Computed values

Crystal  Symmetry  Case  Method  Remark  Result  experimental value
wurtzite-stannite Ag₂HgGeS₄  -  -  HSE06  -  net magnetization 0.00 μB per atom  -
Sr₂SnS₄  Ama2  -  r²SCAN  -  average volume per atom 27.3 Å³ per atom  volume = 26.61 Å³/atom (diffraction)
CuIn3Sb2Te2  P-4m2  -  HSE06  -  net magnetization 0.00 μB per atom  -
calcite-type InBO3  R-3c  temperature: 300  Boltzmann equation in the hybrid HSE06  -  direction-averaged lattice thermal conductivity κ_lat at room temperature from the HSE06 phonon BTE 15.99 W m-1 K-1; lattice contribution to the thermal conductivity at room temperature, minimized over direction (Boltzmann equation, HSE06 hybrid functional) 15.95 W m-1 K-1; lattice thermal conductivity anisotropy ratio κ_max/κ_min at room temperature (BTE, HSE06) 1.01; mean relative phonon linewidth at room temperature (BTE, HSE06) 1.11 %; coherence (tunnelling) conductivity normalised to total κL at room temperature (HSE06 + BTE) 1.75 %  -
Ti₅N₄  I4/m  (001) surface plane  RPBE  -  RPBE-calculated hydrogen adsorption energy ΔE_H* -0.55 eV  -
Ru₂Be₂Al  I4/mmm  -  r²SCAN  -  average volume per atom 11.3 Å³ per atom  -
Ca3PtZn2  Pnma  -  r²SCAN  -  average volume per atom 25.8 Å³ per atom  -
Er2CuGa  P4/mmm  (102) surface  r²SCAN  -  surface energy σ 1.20 J/m²  -
Ga2BiAs  I-42d  -  r2SCAN+rVV10  with spin-orbit coupling  energy relative to competing phases 50 meV per atom  -
RbBiCdTe3  Cmcm  (010) surface  r2SCAN+rVV10  -  surface energy σ 0.28 J/m²  -
CaZn₂N₂  P3̄m1  -  r2SCAN, without spin-orbit coupling, over all directions  -  CBM effective mass 0.17 m₀  -
ErCu₃Se₃  R3̄  spin polarization neglected  r²SCAN  -  average volume per atom 19.4 Å³ per atom  -
Ru₂P  Pnma  spin polarization neglected  r²SCAN  -  formation energy -0.44 eV atom⁻¹  -
Sr₂CuO₂Cl  R3̄m  -  derived from HSE06, and from the study of self-trapping (r2SCAN, with the carrier's self-interaction removed), with any spin-orbit correction  -  calculated band gap (including any spin-orbit correction) minus the self-trapped hole level depth 3.02 eV  -
minrecordite (CaZn(CO₃)₂)  -  -  r2SCAN+rVV10  -  elongation of the Wulff shape 1; Wulff shape flatness 1.3; relative area of the most exposed facet family in the Wulff construction 76 %; weighted surface energy of the Wulff shape 0.69 J/m²; ΔEf (5 nm particle) -1.986 eV atom⁻¹; sphericity of the Wulff shape 0.88  -
Hg8Cd7PdO16  C2/m  (120) surface  r²SCAN  -  ionization potential (IP) 4.72 eV  -